DFT results

We ran PET-OMat-S (machine-learned potential) on β-MoSi2 and found that its formation enthalpy is -0.45 eV atom⁻¹. As measured, MoSi2 (I4/mmm) has a formation enthalpy of -134 kJ/mol (298 K).
When Sc2AlN3 (Immm) (-1.5% biaxial epitaxial strain on (001), i.e. {110} referred to the cubic parent cell) is calculated with mBJ, the theoretical width of the largest electronic gap close to EF is 1.397 eV and the theoretical occupied-unoccupied gap is 1.397 eV.
When CoIrNi2Si4 (P21/m) is calculated with PBEsol, the electronic density of states near the Fermi level (within about 0.4 eV) is 0.344 states/eV per atom.
We ran LDA on a neutral mercury vacancy defect (site 2 of 3) in Cd3Hg3S2Se4 (P3m1) (pure-element reservoirs, 36-atom supercell) (remark: doubtful: it includes the strain energy of another functional's geometry) and found that its ΔEf is 2.53 eV.
We ran PBEsol on hcp Au (P63/mmc) and found that its cell parameter a is 2.877 angstrom, its length of lattice vector c is 4.828 angstrom, its ρ_calc is 18.90 g cm⁻³, its mean NN distance is 2.877 angstrom and its shortest interatomic distance is 2.877 angstrom. In the lab, it shows a = 2.9, c = 4.88 Å (diffraction). In the lab, Au (fcc, Fm-3m) shows a density of 19.29 g/cm³ (273 K).
We ran PBE+D3(BJ) on a sheet of PtS2 (P-3m1) (2 layers thick) and found that its cleaving energy is 0.61 J/m^2.
When the (10-10) surface of R8 Ge (R-3) (6.5 Å film, hydrogen-capped) is calculated with r2SCAN, the electron affinity χ is 3.94 eV.
We ran HSE06 on the (101) surface of Li2PdH4 (I4/mmm) (7.4 Å film) and found that its valence band maximum below the vacuum level is 6.28 eV.
We ran r2SCAN on the (100) facet of Lu2Pd2Pb (P4/mbm) (7.7 Å thick layer) and found that its work function Φ is 3.54 eV.
When a neutral Zr-on-Hf antisite in Hf6ZrInN8 (I4/mmm) (32-atom cell, from the pure elements) is calculated with MACE-MPA-0 (machine-learned potential), the ΔEf is 0.08 eV.
We ran PBE on a neutral aluminum vacancy defect (site 1 of 3) in TiTaAl6 (Cmmm) (32-atom supercell) and found that its electronic density of states near the Fermi level (within about 0.4 eV) is 0.429 states/eV per atom.
When the (100) facet of beta-Ga2O3 (11.9 Å thick layer) is calculated with PBE, the theoretical minimum direct band gap is 2.187 eV. As measured, bulk Ga2O3 (β, monoclinic, C2/m) has a smallest direct gap of 4.76 eV.
When a (001) film of ordered PtGe0.5Si0.5 (~7 Å thick, indexed on the ordered crystal's axes) is calculated with AM05, the electronic density of states near the Fermi level (within about 0.2 eV) is 0.358 states/eV per atom.
When the (001) facet of B1 HfN (4.5 Å thick layer) is calculated with PBE+rVV10L (remark: doubtful: it includes the strain energy of another functional's geometry), the γ_surf is 1.84 J/m^2.
We ran r2SCAN on the (010) facet of ordered Hf0.5Ti0.5S2 (Cmmm) (8.4 Å thick layer) and found that its mean NN distance is 2.359 angstrom, its distance between the top and bottom atomic planes of the slab is 7.911 angstrom and its shortest interatomic distance is 2.269 angstrom.
We ran r2SCAN on NiSi3P4 (I-42m) and found that its cell parameter a is 5.164 angstrom and its length of lattice vector c is 10.36 angstrom. In the lab, it shows a = 5.16, c = 10.35 Å.
When ordered Al0.5In0.5N (P-4m2) is calculated with r2SCAN, the arithmetic mean of the Voigt and Reuss shear moduli is 84.77 GPa, the E_VRH is 218.6 GPa, the mixing energy relative to AlN and InN in the F-43m structure is 62.34 meV atom⁻¹, the Poisson's ratio from the Hill-averaged bulk and shear moduli is 0.289, the isotropic aggregate VP is 7.201 km s⁻¹ and the polycrystalline transverse sound velocity is 3.921 km s⁻¹.
When CdAlGaSe4 (I-4) is calculated with PET-OMAD-S+D3(BJ) (machine-learned potential), the elastic stiffness coefficient c44 is 32.17 GPa, the max. Γ phonon freq. (computed cell) is 369.3 1/cm, the mixing energy relative to CdGa2Se4 and CdAl2Se4 in the I-4 structure is -1.252 meV atom⁻¹, the Poisson's ratio from the Hill-averaged bulk and shear moduli is 0.279, the isotropic aggregate VP is 3.669 km s⁻¹ and the polycrystalline transverse sound velocity is 2.033 km s⁻¹.
When the (010) surface of InGa2Al2As5 (Cm) (8.2 Å film) is calculated with PBE+D3(BJ), the valence band maximum below the vacuum level is 5.12 eV.
When a (010) film of CdHgZnTe3 (t_film ≈ 9 Å, surface ∥ parent {100}_tet, Se replacing the outermost Te) is calculated with PBEsol, the electron affinity χ is 4.57 eV.
When silver-site cadmium in NaAg2 (P6/mmm) (1/18 substitution) is calculated with PBEsol, the electronic density of states near the Fermi level (within about 0.4 eV) is 0.266 states/eV per atom.
We ran PBEsol on As substituting for Si (next to 6 Co, 1 Ru and 6 Si) in Co3RuSi4 (R3) (1 in 16) and found that its cell parameter a is 6.336 angstrom, its length of lattice vector c is 7.811 angstrom, its average distance from the dopant site to its 13 nearest neighbors is 2.616 angstrom and its change in average atomic volume is 0.742 %.
When a neutral As vacancy in K4BePAs (R3m) (28-atom cell, from the pure elements) is calculated with PBE, the ΔEf is 3.41 eV.
When Pd substituting for Co in CoSb3 (Im-3) (1 in 8) is calculated with r2SCAN (remark: doubtful: the moment doesn't fit the electron count, so bands are partly filled on this k-mesh), the total magnetic moment per cell is 0.501 μB and the max. atomic spin moment ms is 0.161 μB.